DFT results

Calculations on WBe4C3 (P63/mmc) with r²SCAN+rVV10 yield a net magnetic moment μ of 0.0 Bohr magnetons per atom. With r²SCAN, we obtain for the zirconium titanium boride Zr6Ti7B16 (R-3m, No. 166) a cell volume per atom of 11 Å^3/atom. With r²SCAN+rVV10, we obtain for BaAg2C4 (P4/mmm) a D_calc of 3.75 g/cm³ and a cohesion energy of 5.08 eV atom⁻¹. Calculations on V5B4S4 (Imm2, No. 44) with PBE yield a cell volume per atom of 12 Å^3/atom. Calculations on Sc3TcC4 (Immm) with r²SCAN yield a net magnetic moment μ of 0.0 Bohr magnetons per atom. Calculations on the cesium lead oxide CsPb3O6 (P-31m, No. 162) with r²SCAN yield a formation enthalpy of -1.1 eV atom⁻¹. With r²SCAN+U, we obtain for the magnesium molybdenum fluoride MgMoF6 (R-3, No. 148) a cell volume per atom of 13 Å^3/atom. With r²SCAN+rVV10, we obtain for the thallium ytterbium fluoride TlYbF3 (Pm-3m, No. 221) a theoretical bandgap of 0.0 eV. With PBE, we obtain for cubic double perovskite Ba2ZnWO6 a D_calc of 7.47 g/cm³, an energy above the lowest-energy combination of other phases of 6 meV/atom and a cohesion energy of 5.64 eV atom⁻¹. With PBE, we obtain for intermetallic Ni4Be2Al3 (I4/mmm, No. 139) a formation enthalpy of -0.5 eV atom⁻¹. With HSE06, we obtain for the barium bismuth scandium oxide Ba2BiScO6 (Fm-3m, No. 225) a theoretical smallest direct gap of 3.49 eV. With r²SCAN, we obtain for the magnesium lead nitride Mg2PbN (P63/mmc, No. 194) a D_calc of 6.37 g/cm³, an energy above the lowest-energy combination of other phases of 52 meV/atom, a cohesion energy of 3.31 eV atom⁻¹ and a D(EF) of 0.31 per eV per atom. With PBE, we obtain for GdScBi (I4/mmm) a net magnetic moment μ of 2.8 Bohr magnetons per atom. Calculations on KLa2GaS5 (I4/mcm) with HSE06 yield a theoretical smallest direct gap of 1.92 eV. With PBE, we obtain for the chromium silicide CrSi (Pm-3m, No. 221) (no spin) a cell volume per atom of 12 Å^3/atom. Measurements on CrSi (P213) find a volume of 12.33 Å³/atom (diffraction). With r²SCAN+rVV10, we obtain for CuAlTe2 (P-4m2) a cell volume per atom of 27 Å^3/atom.